Computed values

We ran hybrid DFT (HSE06) on Ni3InSn2 intermetallic [P6/mmm, No. 191] ((0001)-plane biaxial strain: -1.5%) and found that its calculated band gap is 0.00 eV.
We ran hybrid DFT (HSE06) on Zr4AsP3Te2Se2 [P1] and found that its calculated band gap is 0.00 eV.
When MgPt5 [Cmmm] (+1.5% uniaxial strain along [100], other dimensions held) is calculated with HISS, the calculated band gap is 0.00 eV.
When ScAuZnIn [F-43m] is calculated with WC, the calculated band gap is 0.00 eV.
When MnCo2 [Fd-3m] is calculated with hybrid DFT (HSE06), the calculated band gap is 0.00 eV.
When the sodium iridium fluoride NaIrF6 [R-3, No. 148] (uniaxially strained by -1.5% along [1-100]) is calculated with DFT (r2SCAN) (remark: doubtful: the cells may be in different spin or electronic states, so their differences needn't come from the stated change), the calculated band gap is 0.34 eV.
We ran hybrid DFT (HSE06) on In4AlSb3As2 [Imm2, No. 44] (at the lattice parameters of Ga4AlSb3As2) and found that its calculated band gap is 1.39 eV.
When ordered Hf0.5Zr0.5O2 [Cmmm, No. 65] is calculated with hybrid DFT (HSE06), the calculated band gap is 5.28 eV.
We ran HSE03 on MgSc2Ga intermetallic [Fm-3m, No. 225] and found that its calculated band gap is 0.00 eV.
When FePt2Ni intermetallic [P4/mmm, No. 123] (uniaxially strained by -2.25% along [001]) is calculated with rev-vdW-DF2, the calculated band gap is 0.00 eV.
We ran hybrid DFT (HSE06) on the magnesium zinc platinum oxide MgZnPt2O6 [R3, No. 146] and found that its calculated band gap is 2.62 eV.
We ran HISS on the zirconium tungsten oxide ZrW2O8 [P-3m1, No. 164] and found that its calculated band gap is 5.84 eV. In experiments on ZrW2O8 (P213), the optical gap is 4.0 eV (at an unstated temperature).